| crystal | space group | theory | volume [Å³ per atom] | experiment |
|---|---|---|---|---|
| LuNi | Cmcm | r2SCAN | 18 | - |
| BaFeO3 | R3m | r2SCAN | 13 | - |
| Mg₃FeGe₂ | Cmmm | PBE | 20 | - |
| VNBr₂ | C2/m | r2SCAN+rVV10 | 23 | - |
| Na₃Mn₂OsH₉ | R32 | r2SCAN+rVV10 | 11 | - |
| Ac₂BiO₃Br₃ | P2₁/m | r2SCAN | 23 | - |
| Cs₂CdCrCl₆ | P4/mmm | r2SCAN+rVV10 | 27 | - |
| K₂MoO₃F | I4mm | r2SCAN | 15 | - |
| Bi₂Cd₂Zr₃S₁₁ | P3̄m1 | r2SCAN+rVV10 | 23 | - |
| potassium thioarsenite | P2₁3 | r2SCAN+rVV10 | 29 | - |
| KLi2AlF6 | R-3 | r2SCAN | 13 | - |
| NiZnGe | Cmce | r2SCAN | 14 | - |
| CeNi₂GeP | I4mm | r2SCAN | 15 | - |
| CrW₂O₆ | P4₂/mnm | r2SCAN+U | 11 | - |
| Na₃Sn₂C₁₆ | C2/m | r2SCAN+rVV10 | 14 | - |
| YTa₃Ru₂ | P4/mmm | r2SCAN | 18 | - |
| VPt8 | I4/mmm | PBE | 15 | - |
| Bi₂HfO₄F₂ | I4/mmm | HSE06 | 13 | - |
| Ag₃Cu₃Mn₂O₁₀ | P1̄ | r2SCAN+U | 13 | - |
| (AsClF₂)(AsCl₂F) | P1 | r2SCAN | 26 | - |
| Cs₂MnCl₅ | P4/mmm | r2SCAN+U+rVV10 | 32 | - |
| Y₂FeO₅ | C2 | r2SCAN+U | 13 | - |
| CaNi₄B | P6/mmm | r2SCAN | 12 | volume 12.68 Å³/atom (diffraction) |
| BaPb₂NiO₆ | P3̄1m | PBE | 18 | - |